DFT results

## tetragonal Rb3Zn4As4Br (P4/mmm)
PBEsol results
magnetic moment per atom: 0.00 μ_B/atom

## orthorhombic Nb5SiSb2 (Cmcm), (100) slab
r2SCAN+rVV10 results
specific surface energy: 1.13 J m-2

## hexagonal La2NbRh3Be12 (P6/mmm)
phonons alone in r2SCAN, at 300 K results
electron mean free path λ at 300 K (r2SCAN): 6.7 nm

## rhombohedral GaAlAsP (R3m)
HSE06 results
magnetic moment per atom: 0.00 μ_B/atom

## hexagonal BaBe5 (P6/mmm), (10-10) slab
PBEsol results
specific surface energy: 0.50 J m-2

## Cu10Si3 (P-43m)
r2SCAN results
magnetic moment per atom: 0.00 μ_B/atom

## monoclinic BiSbTe2Se2 (Cm)
r2SCAN+rVV10 results
calculated E_gap: 0.69 eV

## monoclinic Gd2CuTiO6 (P21/m)
r2SCAN results
volume: 11.6 Å^3/atom

## triclinic Rb4KTlCd2Ga2Se8 (P1)
HSE06 results
calculated lowest direct bandgap: 3.20 eV
volumetric mass density: 4.43 g/cm^3
energy above the lowest-energy combination of other phases: -6 meV/atom

## orthorhombic Ta9W (Cmme)
r2SCAN results
volumetric mass density: 16.90 g/cm^3
energy above the lowest-energy combination of other phases: 26 meV/atom
E_coh per atom: 7.96 eV per atom
density of states at the Fermi level: 1.10 per eV per atom

## tetragonal WNi4 (I4/m), compare: elements
PBEsol results
PBEsol equilibrium volume: 11.27 Å^3/atom
E_f (PBEsol): -0.133 eV per atom
experimental value: volume = 11.67 Å³/atom (diffraction)

## tetragonal CaIn4Pb4 (I4/mmm), (301) slab
r2SCAN results
vacuum work function: 3.77 eV